Simulation summary

compound, space group, system, theory, remark, result, lab value
CrPd4, I4/m, -, r2SCAN meta-GGA, not the ground state, average DOS within approximately ±0.2 eV of the Fermi level 1.137 states/eV per atom; spin polarization around the Fermi energy 71.07 %; maximum site-projected spin moment 3.488 Bohr magnetons, -
Ba₂Sb₂Se₅, P2₁/c, -, r2SCAN meta-GGA, -, directional harmonic mean hole mass ⟨1/mh*⟩⁻¹ 0.635 m₀, -
MoTaS₃Te, P3m1, -, rVV10, -, V/N 21.1 Å^3/atom, -
NiCr₄AgTe₈, F4̄3m, -, HSE12, doubtful, total magnetic moment per atom 0.74 μB/atom, -
GaAl₃Sc₄O₁₂, P1̄, -, DFT (PBEsol), -, directional harmonic mean hole mass ⟨1/mh*⟩⁻¹ 1.163 m₀; modulus of rigidity (Hill average) 112.5 GPa; VRH-averaged elastic modulus E 287.1 GPa; Poisson's ratio (Voigt–Reuss–Hill average) 0.277; vL (polycrystal) 8.899 km/s, -
TcBa₂H₇, Cm, -, HISS+SOC, without LO-TO splitting, highest-frequency Γ mode without LO–TO splitting 1986 1/cm, -
L12 GaFe₃, -, under biaxial strain of +2% in the (001) plane, optB86b-vdW, -, V/N 11.9 Å^3/atom, unstrained GaFe3 (Pm-3m): volume = 12.45 Å³/atom (diffraction)
Al₃CuAgLa, P6̄m2, -, DFT (PBEsol), -, electron-phonon resistivity at 300 K 18.9 μΩ cm, -
SrBa₂O₃, Immm, -, DD-r2SCANH, -, calculated VBM–CBM gap 4.43 eV, -
Al₃BP₄, Pmm2, -, SCAN, -, "calculated direct gap Eg,dir 1.296 eV", -
Ag₂Cu₃Ni, P3̄m1, -1% uniaxial deformation along [0001], DFT (PBEsol), -, average DOS within approximately ±0.2 eV of the Fermi level 0.470 states/eV per atom; E(ε) − E(0) 0.638 meV atom⁻¹; applied uniaxial stress (σ > 0 for tension) -1.906 GPa, -
Au₄Hf, I4/m, +1% uniaxial deformation along [001], LDA (VWN), -, average DOS within approximately ±0.2 eV of the Fermi level 0.291 states/eV per atom, -